Computed values

pyrite-type rhodium diselenide / r2SCAN0 / lattice constant a 6.040 Å; vs observed: a = 6.002 Å (pyrite, 66.7 at.% Se, X-ray powder diffraction)
Ce3Pd3Bi4 in I-43d / r2SCAN+D4 / volume 25 Å³ per atom
m-lanthanum orthovanadate / HSEsol / computed band gap 5.3 eV; vs observed: band gap 3.5 eV (monoclinic monazite, powder)
periclase (magnesia) / r2SCAN+D4 / isotropic shear modulus 138 GPa / isotropic Young's modulus 326 GPa / isotropic Poisson's ratio 0.179 / elastic constant C11 319 GPa / elastic constant C12 94.2 GPa / elastic constant C13 94.2 GPa; vs observed: shear modulus 130 GPa, Young's modulus 315 GPa (ceramic, 298 K, typical value), Poisson's ratio 0.18 (rock salt, 293 K), C11 297.1 GPa (single crystal, 298 K, adiabatic), C12 91 GPa (rock-salt)
rock salt potassium bromide / r2SCAN+D4 (remark: without LO-TO splitting) / highest zone-center phonon 119 cm⁻¹; vs observed: KBr (Fm-3m): highest zone-centre phonon 115 cm⁻¹ (film, far-infrared transmission)
vuorelainenite (MnO4V2) / HSEsol / volume 11 Å³ per atom; vs observed: volume 11.04 Å³/atom (diffraction)
GdFeO3 in Pnma / AM05 / computed band gap 0.0 eV; vs observed: band gap 2.18 eV (powder, UV-vis diffuse reflectance)
B20 osmium monosilicide / r2SCAN+rVV10 / volume 13 Å³ per atom; vs observed: volume 13.22 Å³/atom (diffraction)
potassium triniobate in Cmcm / r2SCAN+rVV10 / volume 15 Å³ per atom; vs observed: volume 14.91 Å³/atom (diffraction)
scheelite-type calcium tungsten oxide / DFT-PBE (remark: of the electrons alone, at long wavelengths) / refractive index 1.93 / birefringence 0.0142; vs observed: refractive index 1.92 (tetragonal, anisotropic), size of the birefringence 0.016 (scheelite, at 589 nm, natural)
K4Nb2S11 in Pca21 / SCAN / volume 26 Å³ per atom; vs observed: volume 25.87 Å³/atom (293 K, diffraction)
Cr3Ir in Pm-3n / hybrid DFT (HSE06) / volume 14 Å³ per atom; vs observed: volume 12.71 Å³/atom (diffraction)
Ce7Ni3 in P63mc / DFT-PBEsol (remark: it relaxed far from the starting structure) / lattice constant a 9.294 Å / lattice constant c 5.862 Å
K2Mn(SO4)2·2H2O in P-1 / r2SCAN+rVV10 / computed band gap 4.0 eV
zinc blende gallium(III) arsenide / RPBE / isotropic shear modulus 39.0 GPa / isotropic Young's modulus 94.8 GPa / isotropic Poisson's ratio 0.214 / elastic constant C11 92.5 GPa / elastic constant C12 36.5 GPa / elastic constant C13 36.5 GPa; vs observed: shear modulus 48.7 GPa, Young's modulus 120 GPa (zincblende), Poisson's ratio 0.24, C11 118.1 GPa, C12 53.8 GPa (zinc blende, 300 K)
CsErZnTe3 in Cmcm / RPBE / lattice constant a 4.495 Å / lattice constant b 17.930 Å / lattice constant c 11.868 Å; vs observed: a = 4.36, b = 16.706, c = 11.534 Å (153 K, diffraction, on the paper's own axes)
Heusler InMnNi2 / DFT-PBE / spin moment of Ni 0.34 μB / spin moment of Mn 3.53 μB; vs observed: ordered moment 0.34 μB (for Ni, 15 K, XMCD), ordered moment 3.7 μB (for Mn, 15 K, XMCD)
Na2O in Fm-3m / optB88-vdW / formation energy -1.4 eV per atom; vs observed: formation enthalpy -414.22 kJ/mol (298.15 K)
KAl3(SO4)2(OH)6 in R-3m / revTPSS / isotropic shear modulus 45.9 GPa / isotropic Young's modulus 107 GPa / isotropic Poisson's ratio 0.166 / elastic constant C11 172 GPa / elastic constant C12 41.5 GPa / elastic constant C13 17.5 GPa
zinc blende indium(III) phosphide in F-43m / revTPSS / longitudinal speed of sound 4.70 km/s / transverse speed of sound 2.54 km/s / Debye temperature 283 K; vs observed: longitudinal speed of sound 4.99 km/s, transverse speed of sound 3.1 km/s (zincblende, 300 K), Debye temperature 420 K
pseudo-hollandite Cr5Se8Tl / DFT-PBEsol / volume 20 Å³ per atom; vs observed: volume 20.76 Å³/atom (diffraction)
zinc selenite in Pbca / DFT (r2SCAN) / volume 14 Å³ per atom; vs observed: volume 13.40 Å³/atom (diffraction)
Mn15Si26 in I-42d / optB86b-vdW / magnetic moment 0.0 μB per atom
K2PdSe10 in Pbam / HSEsol / lattice constant a 8.319 Å / lattice constant b 16.414 Å / lattice constant c 10.978 Å